Formula, Symmetry, System, observed, Method, Remark, Result
Hf₁₁MoN₁₆, "P2, #3", -, -, HSEsol, -, calculated E_gap with SO coupling 0.83 eV; ρ 12.98 g/cm^3; formation energy with respect to competing phases 106 meV/atom
TlZr₂, "P6₃/mmc, #194", -, -, DFT (r2SCAN), -, formation enthalpy -0.17 eV/atom
C₄OSc₄Ta₂, "P-3m1, #164", -, -, DFT (r2SCAN), -, formation enthalpy -1.30 eV/atom
O₆RaSr₂, "P-1, #2", -, -, DFT (r2SCAN), -, net magnetization 0.00 μB per atom
C₄MoTi₃, "Cmmm, #65", (201) surface, -, DFT (r2SCAN), "on (201), next to C and Ti", r2SCAN E_act for surface dissociation of H₂ (gas-phase initial state) 0.58 eV; r2SCAN activation energy for dissociation of adsorbed H₂ 0.73 eV; H₂ dissociation TS energy (r2SCAN) 0.58 eV; DFT-r2SCAN energy of side-by-side H₂ dissociation products 0.52 eV
NaLaTi₂O₆ (sodium lanthanum titanate), "C2/m, #12", (021) surface, -, DFT (r2SCAN), -, ionization potential 6.29 eV
CuHo₂Ni₂, "Immm, #71", "(011) surface, non-spin-polarized", -, DFT (r2SCAN), -, WF 2.99 eV
AlSbO₄ (aluminum antimonate), "I4₁md, #109", -, -, "the study of doping limits (r²SCAN, against HSE06's band edges)", -, n-type dopability limit below the conduction-band minimum (CBM) -0.01 eV
Mn₂As₂O₇ (manganese pyroarsenate), "C2/c, #15", -, -, r²SCAN+U, -, ρ 4.41 g/cm^3; formation energy with respect to competing phases -8 meV/atom
Tl3VO4, P63, gap: HSE06, -, the Bethe-Salpeter equation (on r²SCAN's bands), -, Bethe-Salpeter binding energy E_b of the first singlet exciton 0.787 eV; splitting between the lowest singlet and the lowest bright exciton 4 meV; E(first non-dark singlet) − E(S_1) 4 meV; singlet–triplet exchange splitting of the lowest exciton 215.6 meV
Lu₂(CN₂)₃ (lutetium carbodiimide), "R-3c, #167", -, -, DFT (r2SCAN), -, net magnetization 0.00 μB per atom
CaHfN₂, "P4/nmm, #129", -, -, DFT (r2SCAN), -, average volume per atom 15.7 Å3/atom
Ba₅H₁₈Mg₃Na₂, "R-3, #148", -, -, DFT (r2SCAN), -, net magnetization 0.00 μB per atom
Cu₂GaInSe₄, "Pmn2₁, #31", neutral missing Cu atom, -, DFT (r2SCAN), -, vacancy-induced change in total magnetic moment 0.00 Bohr magnetons
BaFe₃Ga₃, "P2₁/m, #11", -, -, DFT-PBEsol, -, average volume per atom 17.4 Å3/atom
KZr6C4Te4, P2/m, -, -, r²SCAN+rVV10, -, average volume per atom 20.9 Å3/atom
Bi₂Cs₂O₁₂RbTa₃, "Cm, #8", -, -, r²SCAN+rVV10, -, average volume per atom 19.3 Å3/atom
CuCdGaS3, I-42d, -, -, DFT (r2SCAN), -, donor level depth E_C − E_D (hydrogenic model) 22.6 meV; a_B* of a hydrogen-like donor 32.0 Å; effective static dielectric constant seen by a point charge 9.9
TiGe2O6, Pbcn, -, -, DFT (r2SCAN), -, formation enthalpy -2.29 eV/atom
Pa2CCl, R-3m, -, -, r²SCAN+rVV10, with spin-orbit coupling, formation energy with respect to competing phases 35 meV/atom
Nb₆O₁₆Sr, "Cm, #8", -, -, DFT (r2SCAN), -, formation enthalpy -2.97 eV/atom
B₈Ba₂₄HO₂₄Sb₇, "Cm, #8", (001) surface, -, DFT (r2SCAN), may be polar, specific surface energy 0.55 J m⁻²
Ca₉O₄₀Re₁₀, "I-4, #82", -, -, DFT (r2SCAN), -, ρ 6.05 g/cm^3; formation energy with respect to competing phases 17 meV/atom; atomisation energy per atom 5.83 eV/atom; total DOS at the Fermi energy 0.22 per eV per atom
Li3Co4Al5, P4/mmm, -, -, DFT (r2SCAN), -, G-modulus 50 GPa; Young modulus 118 GPa
Ca₂Ge₃Sc₃, "P6₃/mcm, #193", -, -, DFT (r2SCAN), -, G-modulus 49 GPa; Young modulus 118 GPa
α-platinum dioxide, "P-3m1, #164", -, "PtO2 (P-3m1): band gap 1.8 eV (nanostructure, quoted from Jin et al.)", hybrid DFT (HSE06), -, calculated band gap 3.02 eV
InS₁₁Sc₈Se, "P-3m1, #164", -, -, DFT (r2SCAN), -, formation enthalpy -1.99 eV/atom
GaTe, P-3m1, -, "GaTe (monoclinic, C2/m): density 5.44 g/cm³", r²SCAN+rVV10, -, ρ 5.38 g/cm^3; atomisation energy per atom 3.18 eV/atom
Cr2TiO8, C2/m, -, -, r²SCAN+rVV10, -, formation enthalpy -2.16 eV/atom
As₂K₆TeZn, "R-3m, #166", (0001) surface, -, r²SCAN+rVV10, -, semilocal ionisation potential IP = E_vac − E_V 2.70 eV; CBM depth below vacuum (semi-local functional) 1.43 eV
AlInO₃, "P6₃/mmc, #194", -, -, r²SCANh, -, formation enthalpy -2.56 eV/atom
F₂₀H₇LiN₄Sc₈, "P1, #1", -, -, hybrid DFT (HSE06), -, calculated E_g^dir 4.67 eV